DFT results

the platinum manganese selenide PtMnSe4 [P2/m] was studied in r2SCAN+rVV10 (remark: not the ground state), where its largest single-site spin moment (m_max) equals 3.479 Bohr magnetons.
HfNb3C2N2 [P3m1] was studied in r2SCAN meta-GGA, where its cell volume per atom equals 12 Å3/atom.
Within PET-OMat-S (machine-learned potential), VOsPt2 [P4/mmm] (remark: without LO-TO splitting) is found to have a top zone-centre optical mode of 200 1/cm.
Ga3AlAs2Sb2 [P3m1] (-3% (11-20) biaxial strain, out-of-plane dimension fixed) was studied in optB88-vdW, where its calculated E_gap equals 0.0 eV.
Within r2SCAN+D4, Ga2BiSbO8 [Cmmm] is found to have a cell volume per atom of 11 Å3/atom.
Within r2SCAN+rVV10, AlLaRu2Ge2 [P4mm] is found to have a density of states N(E) averaged over approximately E_F ± 0.2 eV of 0.555 states/eV per atom.
Within r2SCAN meta-GGA, MnAgZnIn intermetallic [P4mm] (uniaxial strain ε = -2.25% along [110]) is found to have a unit-cell edge length a of 3.052 Å, a calculated density of 8.471 g cm⁻³, an avg. NN distance r_NN of 2.713 Å and a strain averaged over the two transverse directions of 0.806 %.
In experiments on Se (hexagonal, P3121), the band gap is 1.74 eV (300 K, direct). Se [C222_1] was studied in HSE06+D3(BJ), where its calculated E_gap equals 2.2 eV.
the titanium platinum silicide TiPtSi [Pnma] was studied in r2SCAN+rVV10 (remark: doubtful: it includes the strain energy of another functional's geometry), where its formation enthalpy equals -1.1 eV per atom.
Within r2SCAN+SOC, In2BNAs2 [Cm] is found to have a density of states N(E) averaged over approximately E_F ± 0.2 eV of 0.056 states/eV per atom.
Within PBEsol+D3(BJ), ZnSiSb2 [I-42d] (+0.5% biaxial strain in the (100) plane) is found to have a calculated direct band gap of 0.491 eV.
Within r2SCAN meta-GGA, YZr2Au intermetallic [P4mm] is found to have an in-plane ρλ product of 12.58 10⁻¹⁶ Ω m² and a ρλ figure of merit for c-axis transport of 31.82 10⁻¹⁶ Ω m².
the hafnium niobium nitride HfNbN2 [P6_3/mmc] (lattice parameters set to HfZrN2 values) was studied in DFT (PBEsol) (remark: doubtful), where its density of states N(E) averaged over approximately E_F ± 0.2 eV equals 0.588 states/eV per atom.
Within HSE06 hybrid DFT, TaPt2 [Cmcm] (+1.5% shear strain between [001] and [100]) is found to have a density of states N(E) averaged over approximately E_F ± 0.2 eV of 0.279 states/eV per atom, an E_strained − E_unstrained of 1.298 meV/atom and a shearing stress (τ) of 1.685 GPa.
RhAl [P4/mmm] was studied in PET-OMAD-S (machine-learned potential), where its bulk elastic modulus equals 190 GPa.
When unstrained SiC (51-layer polytype, R3m) is measured, the volume is 10.34 Å³/atom (diffraction). SiC [P3m1] ((11-20)-plane biaxial strain: -1.5%) was studied in r2SCAN meta-GGA, where its cell volume per atom equals 10 Å3/atom.